Simulation summary

GW (G0W0 from PBE) predicts that AlGaIn2O6 (Cm, No. 8) has a theoretical lowest direct band-gap energy E_dir of 3.426 eV. GW (G0W0 from r²SCAN) predicts that MgGeS3 (Pnma, No. 62) has a theoretical lowest direct band-gap energy E_dir of 1.186 eV and a median of the optical transition energies of 4.210 eV. PBEsol predicts that CdIn2GeP4 (I-42m) (on the lattice of CdIn2GeAs4) (remark: doubtful: the gap is so narrow that the bands may be crossed or inverted) has a theoretical lowest direct band-gap energy E_dir of 0.070 eV. HSE06+D3 gives C5H10N10O2 (P-1, No. 2) a theoretical lowest direct band-gap energy E_dir of 4.726 eV and a hole effective mass m_h* harmonically averaged over directions of 4.182 m₀. GLLB-SC predicts that AlGaPAs (Pmm2, No. 25) (+2.25% biaxial strain in the (100) plane) has a theoretical lowest direct band-gap energy E_dir of 1.950 eV. HSE06+D3(BJ) gives C9H7N3 (P-1, No. 2) a theoretical lowest direct band-gap energy E_dir of 2.985 eV. SCAN predicts that ordered Mg0.5Zn0.5S (P-4m2, No. 115) (+0.75% biaxial strain in the (001) plane) has a theoretical lowest direct band-gap energy E_dir of 3.170 eV. QSGW predicts that cinnabar (HgS) (P3221) (+1.5% shear strain between [1-100] and [11-20]) has a theoretical lowest direct band-gap energy E_dir of 3.092 eV. In the lab, unstrained HgS (red, P3121) shows a band gap of 2.07 eV. evGW0@r²SCAN predicts that Hg2GeSe4 (I-42m) has a theoretical lowest direct band-gap energy E_dir of 1.517 eV and a median of the optical transition energies of 4.776 eV. Experiment gives Hg2GeSe4 (I-4) a band gap of 1.17 eV (powder, UV-vis diffuse reflectance). HSE06 gives CuAuBi2Te6 (Cm) a theoretical lowest direct band-gap energy E_dir of 0.697 eV. PBEsol+D3(BJ) gives CdMg2GeO4 (Cm, No. 8) a theoretical lowest direct band-gap energy E_dir of 1.117 eV. HSE06 gives HfRb4Se4 (I-42m, No. 121) (on the lattice of Rb4HfS4) a theoretical lowest direct band-gap energy E_dir of 3.249 eV. rVV10 gives Sn4H8N2S2 (C2/c, No. 15) a theoretical lowest direct band-gap energy E_dir of 1.281 eV. r²SCAN0+SOC gives B3Al5As3Sb5 (R3m, No. 160) (remark: doubtful: the k-points may have missed a band edge, or a crossing of bands) a theoretical lowest direct band-gap energy E_dir of 0.677 eV. r²SCAN0 predicts that YVIr2Sb2 (Pmn21) has a theoretical lowest direct band-gap energy E_dir of 2.471 eV. HSE06 predicts that AlLiS2 (I-42d, No. 122) has a theoretical lowest direct band-gap energy E_dir of 4.602 eV. r2SCAN predicts that SnPtO4 (I41md) has a theoretical lowest direct band-gap energy E_dir of 1.206 eV. LMBJ predicts that SrBaS2O8 (P-3m1, No. 164) has a theoretical lowest direct band-gap energy E_dir of 8.041 eV. HSE06 gives VTaCu6Te8 (P-4m2, No. 115) (+1% biaxial strain in the (110) plane) a theoretical lowest direct band-gap energy E_dir of 1.637 eV, a hole effective mass m_h* harmonically averaged over directions of 0.429 m₀, a strain energy per atom of 0.598 meV per atom and an average of the two in-plane principal stresses (tension taken as positive) of 0.567 GPa. DSH predicts that AlAu2LaO4 (C2/m, No. 12) has a theoretical lowest direct band-gap energy E_dir of 2.885 eV. r2SCAN predicts that Nb2Pb2BaO8 (R3m, No. 160) has a theoretical lowest direct band-gap energy E_dir of 4.237 eV. HSE06 gives AuAg2K3As2 (C2/m, No. 12) (-1.2% biaxial strain in the (001) plane) a theoretical lowest direct band-gap energy E_dir of 1.454 eV. LDA predicts that SnThSe3 (P21/m, No. 11) has a theoretical lowest direct band-gap energy E_dir of 0.788 eV. r²SCANh gives CdSnMg2Se4 (C2/m, No. 12) (on the lattice of Mg2SnZnSe4) a theoretical lowest direct band-gap energy E_dir of 2.359 eV. HSE06+D3(BJ) predicts that C6H14N4O4S2 (P-1, No. 2) has a theoretical lowest direct band-gap energy E_dir of 3.681 eV. HSE06 gives a sheet of TiSn3Se8 (+0.75% uniaxial strain in its plane, at right angles to a shortest lattice vector) a theoretical lowest direct band-gap energy E_dir of 1.238 eV, a strain energy per atom of 0.435 meV per atom and a σ_2D (uniaxial, tensile positive) of 0.458 N/m. GW (G0W0 from PBEsol) predicts that C15H10O2 (P-1, No. 2) has a theoretical lowest direct band-gap energy E_dir of 3.610 eV. r²SCAN0 predicts that β-TaNO (P21/c, No. 14) (+2.25% shear strain between [001] and [010]) has a theoretical lowest direct band-gap energy E_dir of 4.375 eV. In the lab, unstrained TaNO (P21/c) shows a smallest direct gap of 2.67 eV (powder, optical). HSE06+D3 predicts that Br3F (Cmc21, No. 36) has a theoretical lowest direct band-gap energy E_dir of 3.138 eV and a hole effective mass m_h* harmonically averaged over directions of 3.273 m₀. DD-PBE0 predicts that Ge2ZrSnO6 (P4/mmm) has a theoretical lowest direct band-gap energy E_dir of 2.568 eV and a median of the optical transition energies of 5.541 eV. r2SCAN predicts that Al2GaInP4 (R3m, No. 160) has a theoretical lowest direct band-gap energy E_dir of 1.678 eV. r2SCAN gives Be2SbN3 (Cmc21, No. 36) a theoretical lowest direct band-gap energy E_dir of 2.320 eV.